First-principles data

Formula, Space group, Case, Method, Remark, Result, observed
LaY3S6 (010) surface, P2_1/m, 7.9 Å thick film, DFT (PBEsol), -, surface energy per unit area 0.85 J/m², -
Nb2O2F3, C2/c, "S replacing O, 1/8 substitution", HSE06 hybrid DFT, -, substitution energy E_sub 3.43 eV, -
InGaAl3P5, Cm, "neutral P-site vacancy (site 2 of 5), 30-site supercell, all Δμ = 0 relative to the elemental phases", r2SCAN meta-GGA, -, defect formation energy 4.73 eV, -
ZrTa2AlC2, P6_3/mmc, -, DFT (PBEsol), "doubtful: the average over energy may be far from the value at the Fermi level itself, and can even change the other way", density of electronic states g(E) within roughly 0.4 eV on either side of the Fermi level 0.283 states/eV per atom, -
Cr5Pt3, Cmmm, "Fe replacing Pt (next to 8 Cr and 4 Pt), 1/12 substitution", DFT (PBEsol), doubtful, "unit-cell parameter a 7.277 angstrom; b-axis lattice constant 7.587 angstrom; lattice parameter c 3.783 angstrom; ⟨d_NN⟩ (dopant site, 12-fold coordination) 2.588 angstrom; change in average atomic volume -1.801 %", -
Sr2SnO4, Cmce, "Y substituting for Sr, 1 in 8", r2SCAN meta-GGA, -, calculated largest spacing between adjacent energy levels near the Fermi level 3.162 eV; calculated energy gap between occupied and unoccupied states 0.000 eV, "undoped Sr2SnO4 (Cmce): optical gap 4.6 eV (roughly, at an unstated temperature, by optical absorption)"
Pt2Ga3, C2/m, -, r²SCAN+SOC, -, density of electronic states g(E) within roughly 0.4 eV on either side of the Fermi level 0.223 states/eV per atom, -
Ti2RhC, R-3m, "N replacing C, 1/7 substitution", DFT (PBEsol), -, substitution energy E_sub -2.23 eV, -
vacancy-ordered double perovskite cesium tellurium bromide, Fm-3m, -, DFT-LDA, doubtful: it includes the strain energy of another functional's geometry, ΔH_f -1.37 eV atom⁻¹, -
Mg8Au3Sn2, Cmmm, "(010) surface, 6.8 Å film", r2SCAN meta-GGA, -, nearest-neighbor distance averaged over all atoms 2.786 angstrom; film thickness t from the outermost nuclear positions 6.788 angstrom; minimum atomic pair distance r_min 2.754 angstrom, -
Sc4PtIn3 (110) surface, P4/mmm, 9.1 Å thick film, MACE-MPA-0 (machine-learned potential), -, surface energy per unit area 0.98 J/m², -
Nb5Te4, I4/m, "N replacing Te, 1/12 substitution", r²SCAN+SOC, -, density of electronic states g(E) within roughly 0.4 eV on either side of the Fermi level 0.545 states/eV per atom, -
CaCoNiGe2, I-4m2, -, PBEsol+DMFT, -, long-time d-shell moment in the paramagnet (maximum over sites) 0.381 Bohr magnetons; max. instantaneous d moment 1.428 Bohr magnetons; effective mass enhancement 1.480, -
HfCuSn, I4/mmm, "Bi replacing Sn, 1/10 substitution", MACE-MPA-0 (machine-learned potential), -, substitution energy E_sub 0.65 eV, -
KCuTe, -, "(11-20) film, ~11 Å thick, indexed on the ordered crystal's axes, outermost K replaced by Cs", HISS, -, electron affinity 1.58 eV, -
Y2ZnGa3 (11-20) surface, P3m1, 6.5 Å thick film, r2SCAN meta-GGA, -, nearest-neighbor distance averaged over all atoms 2.723 angstrom; film thickness t from the outermost nuclear positions 4.748 angstrom; minimum atomic pair distance r_min 2.526 angstrom, -
TaNbRu4Rh2, P4/mmm, "Ti replacing Nb, 1/4 substitution", r²SCAN+rVV10, -, density of electronic states g(E) within roughly 0.4 eV on either side of the Fermi level 0.939 states/eV per atom, -
C15 NbCr2, -, "In replacing Nb, 1/8 substitution", DFT-LDA, -, density of electronic states g(E) within roughly 0.4 eV on either side of the Fermi level 0.984 states/eV per atom, -
Ta5W2 (0001) surface, R-3m, 13.0 Å thick film, HSE06 hybrid DFT, -, vacuum work function 3.70 eV, -
RuCo2PtSi2, P4mm, -, r2SCAN meta-GGA, -, density of electronic states g(E) within roughly 0.4 eV on either side of the Fermi level 0.602 states/eV per atom; spin polarization P close to the Fermi level -9.92 %; largest on-site spin moment 1.013 Bohr magnetons, -
Eu, P63/mmc, -, DFT (PBEsol), -, unit-cell parameter a 3.797 angstrom; lattice parameter c 6.099 angstrom; density 6.629 g/cc; nearest-neighbor distance averaged over all atoms 3.755 angstrom; minimum atomic pair distance r_min 3.755 angstrom, Eu (Im-3m): density 5.245 g/cm³ (293 K)
Cd2ZnSe3, P3m1, "Ga replacing Cd (site 2 of 2), 1/8 substitution", DFT (PBEsol), -, substitution energy E_sub 0.70 eV, -
La4Cu4O4SSe3, P4mm, "neutral Se-site vacancy (site 2 of 2), 32-site supercell, all Δμ = 0 relative to the elemental phases", DFT (PBEsol), -, defect formation energy 2.73 eV, -
YIrBi, P31m, "Sc replacing Y, 1/9 substitution", HSE06 hybrid DFT, -, density of electronic states g(E) within roughly 0.4 eV on either side of the Fermi level 0.317 states/eV per atom, -
MgCrF6, R-3, "In substituting for Cr, 1 in 4", r2SCAN meta-GGA, -, calculated energy gap between occupied and unoccupied states 0.000 eV, -
VNi2Te3, P21/m, "sheet, 1 layer", PBEsol+DMFT, -, long-time d-shell moment in the paramagnet (maximum over sites) 0.292 Bohr magnetons; max. instantaneous d moment 1.965 Bohr magnetons; effective mass enhancement 1.373, -
HfSeTe, Cm, "sheet, 2-layer", DFT-LDA, -, density of electronic states g(E) within roughly 0.2 eV on either side of the Fermi level 0.186 states/eV per atom, -
Hf5Co4Zn (110) surface, P4/mmm, 8.9 Å thick film, r2SCAN meta-GGA, -, density of electronic states g(E) within roughly 0.2 eV on either side of the Fermi level 0.583 states/eV per atom; spin polarization P close to the Fermi level 15.21 %; largest on-site spin moment 1.459 Bohr magnetons, -
MnAu2Al, P63/mmc, "neutral Al vacancy, 32-atom cell", r2SCAN meta-GGA, -, density of electronic states g(E) within roughly 0.4 eV on either side of the Fermi level 0.303 states/eV per atom; spin polarization P close to the Fermi level -1.60 %; total spin moment m_s of the cell 35.04 Bohr magnetons; largest on-site spin moment 4.424 Bohr magnetons, -
NiIn6, P4/mmm, "Al substituting for In (site 3 of 3), 1 in 24", BEEF-vdW, -, density of electronic states g(E) within roughly 0.4 eV on either side of the Fermi level 0.493 states/eV per atom, -
Al2WO6, P-31m, -, r2SCAN meta-GGA, -, ΔH_f -2.88 eV atom⁻¹, -
Pb5S2SeTe2, C2/m, "neutral Te-site vacancy, 30-site supercell, all Δμ = 0 relative to the elemental phases", rSCAN, doubtful: it includes the strain energy of another functional's geometry, defect formation energy 1.97 eV, -